Computed values

formula; symmetry; system; method; remark; result; experiment
hexagonal nickel oxide NiO; P6₃mc; lattice parameters set to ZnO values; PBEsol; without LO-TO splitting; highest-frequency Γ mode without LO–TO splitting 414 cm^-1; unstrained NiO (R-3m): highest zone-centre phonon = 398.6 cm⁻¹ (295 K, infrared reflectivity)
In4TeSe2S; P3m1; -; PET-OMat-S+D3(BJ) (machine-learned potential); -; cell volume per atom 30 A^3/atom; -
cubic LiNiGa₂ intermetallic; Fm3̄m; -; r2SCAN; -; incompressibility 111 GPa; -
BiScAl2O6; I-42m; -; SevenNet-l3i5+D3(BJ) (machine-learned potential); -; cell volume per atom 10 A^3/atom; -
rhombohedral Zn₂HfGeO₆; R3; -; WC; -; cell volume per atom 11 A^3/atom; -
tetragonal lead zirconium tin oxide Pb₂ZrSnO₆; I4mm; -; PBEsol; -; "a-axis length 5.818 Å; unit cell dimension c 8.301 Å; mass per unit volume 8.512 g/cc; average nearest-neighbor distance ⟨d_NN⟩ 2.140 Å"; -
Hf2W; Cmmm; +2.4% uniaxial strain along [010]; PBE; -; density of electronic states g(E) within roughly 0.2 eV on either side of the Fermi level 1.344 states/eV per atom; -
Na3LiZn2S4; Imm2; at 20 GPa; HSE06@PBE; -; computed energy gap 3.1 eV; -
orthorhombic VW intermetallic; Cmmm; (001) biaxial strain, ε = -2%; MACE-MPA-0 (machine-learned potential); -; cell volume per atom 15 A^3/atom; -
GeBiInTe₄; -; freestanding sheet; LDA; doubtful; electron affinity 5.2 eV; -
GeSe; -; sheet, on the lattice of GeS; rVV10; doubtful: it relaxed to a cell whose proportions differ from the given one's by over 8%; effective mass of electrons 0.19 m₀; -
Ba2ZrTiO6; Fm-3m; -; BLYP; -; computed energy gap 2.2 eV; Ba2ZrTiO6 (alloy, Pm-3m): band gap = 3.3 eV (diffuse reflectance)
monoclinic ordered Sn₀.₂₅Ge₀.₇₅Te₀.₂₅Se₀.₇₅; Pm; -; rVV10; -; heat of formation -0.3 eV/atom; -
tetragonal TiTaAl₆ intermetallic; P4/mmm; (001) biaxial strain, ε = +1%; PBE; -; computed energy gap 0.0 eV; -
orthorhombic WRu intermetallic; Imma; -; PBE; -; "density of electronic states g(E) within roughly 0.4 eV on either side of the Fermi level 0.875 states/eV per atom; energy per atom referenced to the R3̄m atomic arrangement -48.99 meV/atom"; -
Fe3Co2Pd; P-3m1; -; PBE; -; cell volume per atom 12 A^3/atom; -
SrWO3; Pm-3m; -; PBEsol; -; "density of electronic states g(E) within roughly 0.2 eV on either side of the Fermi level 0.321 states/eV per atom; G_H 80.08 GPa; isotropic Young's modulus in the Voigt–Reuss–Hill (VRH) scheme 213.4 GPa; stiffness matrix element C11 423.2 GPa; stiffness matrix element C12 106.2 GPa; stiffness matrix element C44 48.79 GPa"; -
monoclinic ordered Zr₀.₅Ti₀.₅N; C2/m; -; revTPSS; -; density of electronic states g(E) within roughly 0.4 eV on either side of the Fermi level 0.393 states/eV per atom; -
Ru2Co4NiPt; P2/m; -3% biaxial strain in the (010) plane; PBE; -; "longest Pt bond length in the first coordination shell 2.670 Å; lattice strain Δd/d_0 of the (010) planes 2.400 %"; -
ZrTi3O8; C222; +1.5% uniaxial strain along [010]; r2SCAN+rVV10; -; effective mass of electrons 0.72 m₀; -
aluminum nitride AlN; -; (0001) biaxial strain, ε = +3.6%; PET-MAD-S 1.6 (machine-learned potential); -; "strain energy E_s 33.71 meV/atom; mean biaxial stress (tension positive) 13.49 GPa"; -
ZnGeN2; R-3m; +1% biaxial strain in the (10-10) plane; PBEsol; -; "strain energy E_s 2.528 meV/atom; mean biaxial stress (tension positive) 4.228 GPa"; -
monoclinic ordered In₀.₇₅Al₀.₂₅P₀.₅As₀.₅; Cm; (001) biaxial strain, ε = -1%; PW91; -; effective mass of electrons 0.06 m₀; -
tetragonal Ga₃PSb₂; I4/mmm; -; PBE; -; computed energy gap 0.0 eV; -
monoclinic tantalum niobium oxide TaNbO₅; Pm; (010) biaxial strain, ε = +2.4%; PBE; -; "strain energy E_s 20.13 meV/atom; mean biaxial stress (tension positive) 8.517 GPa"; -
tetragonal ordered NaTa₀.₅Nb₀.₅O₃; P4/m; -; PBE; -; incompressibility 136 GPa; -
orthorhombic ordered Ca₀.₅Sr₀.₅ZrO₃; Amm2; -; MACE-MPA-0 (machine-learned potential); without LO-TO splitting; highest-frequency Γ mode without LO–TO splitting 776 cm^-1; -
trigonal AlBN₂; P3m1; uniaxially strained by +2.4% along [0001]; PBE; -; "strain energy E_s 8.700 meV/atom; uniaxial stress (tension positive) 13.71 GPa"; -
cubic ordered Si₀.₅Sn₀.₅; Pm3̄m; -; PET-OMat-S (machine-learned potential); -; relative total energy (Amm2 phase taken as zero) 143.6 meV/atom; -
trigonal NbSi₃C₂Ge₂; P3m1; -; r2SCAN; doubtful: it includes the strain energy of another functional's geometry; heat of formation 0.2 eV/atom; -
4H-SiC; P6₃mc; (0001) biaxial strain, ε = -1%; LDA; -; cell volume per atom 10 A^3/atom; unstrained SiC (R3m): volume = 10.36 Å³/atom (diffraction)
lonsdaleite (C); P63/mmc; at 8 GPa; LDA; -; hole effective mass (harmonic mean over directions) 0.462 m₀; C (diamond, Fd-3m) at ambient pressure: hole mass = 1.1 m_e (300 K)